Calculated properties

Compound & Symmetry & System & Method & Remark & Result & lab value \\
\hline
C6GePb3 & R3m & - & rev-vdW-DF2 & - & electronic density of states near the Fermi level (within about 0.2 eV) 0.193 states/eV per atom & - \\
AuInN2Sr4 & Amm2 & +3.6% uniaxial strain along [100], other dimensions held & PBE & - & electronic density of states near the Fermi level (within about 0.2 eV) 0.265 states/eV per atom; strain energy per atom 8.229 meV/atom; σ (uniaxial, tension positive) 2.774 GPa & - \\
CSi5 & Imm2 & at 2 GPa & PBE & - & electronic density of states near the Fermi level (within about 0.2 eV) 0.077 states/eV per atom & - \\
Fe7Ni & P-6m2 & -3% uniaxial strain along [0001] & LAK & - & electronic density of states near the Fermi level (within about 0.2 eV) 0.828 states/eV per atom; spin polarisation in the vicinity of the Fermi level -73.47 %; largest local magnetic moment (spin contribution) 2.653 μB & - \\
AlGa3N2P2 & Cm & -1.6% uniaxial strain along [010] & r²SCAN & - & electronic density of states near the Fermi level (within about 0.2 eV) 0.026 states/eV per atom; strain energy per atom 2.630 meV/atom; σ (uniaxial, tension positive) -3.407 GPa & - \\
KCaWNbO6 & F-43m & - & LDA & - & electronic density of states near the Fermi level (within about 0.2 eV) 0.220 states/eV per atom & - \\
Sn2Hg2Se3Te & Pmmm & - & PBE & - & electronic density of states near the Fermi level (within about 0.2 eV) 0.274 states/eV per atom & - \\
iron palladium (FePd) & Pm-3m & - & PBE & not the ground state & electronic density of states near the Fermi level (within about 0.2 eV) 1.459 states/eV per atom; spin polarisation in the vicinity of the Fermi level -84.04 %; largest local magnetic moment (spin contribution) 3.154 μB & FePd (P4/mmm): ordered moment 3.01 μB (powder, for Fe, neutron diffraction at room temperature) \\
HfPt2Te6 & C2/m & - & r2SCAN+D3(BJ)-ATM & - & electronic density of states near the Fermi level (within about 0.2 eV) 0.231 states/eV per atom & - \\
HfNbO6Sr2 & P4/mmm & +1.5% uniaxial strain along [001] & PBE & - & electronic density of states near the Fermi level (within about 0.2 eV) 0.279 states/eV per atom; strain energy per atom 2.682 meV/atom; σ (uniaxial, tension positive) 4.296 GPa & - \\
NbRu2Al & P4/mmm & +2.4% uniaxial strain along [100] & LDA & - & electronic density of states near the Fermi level (within about 0.2 eV) 0.332 states/eV per atom & - \\
vanadium disulfide (VS2) & - & nanosheet, +1.5% uniaxial strain along a shortest lattice vector & PBEsol & - & electronic density of states near the Fermi level (within about 0.2 eV) 0.532 states/eV per atom; spin polarisation in the vicinity of the Fermi level -14.38 %; largest local magnetic moment (spin contribution) 0.705 μB; strain energy per atom 1.597 meV/atom; uniaxial stress as force per unit width (positive for tension) 1.358 N/m & - \\
AuSSbSe & Amm2 & at 1 GPa & LDA & - & electronic density of states near the Fermi level (within about 0.2 eV) 0.244 states/eV per atom; Fermi velocity averaged over the Fermi surface 8.072 10⁵ m/s & - \\
Re2S3Te & P3m1 & on the lattice of W2S3Te & rSCAN & - & electronic density of states near the Fermi level (within about 0.2 eV) 0.566 states/eV per atom; spin polarisation in the vicinity of the Fermi level 20.16 %; largest local magnetic moment (spin contribution) 0.660 μB & - \\
Co3GeNiSi3 & R3 & on the lattice of Co3PtGeSi3 & PBEsol & - & electronic density of states near the Fermi level (within about 0.2 eV) 0.440 states/eV per atom & - \\
AuZr2 & I4/mmm & - & PBEsol & - & electronic density of states near the Fermi level (within about 0.2 eV) 0.531 states/eV per atom; Fermi velocity averaged over the Fermi surface 4.325 10⁵ m/s & - \\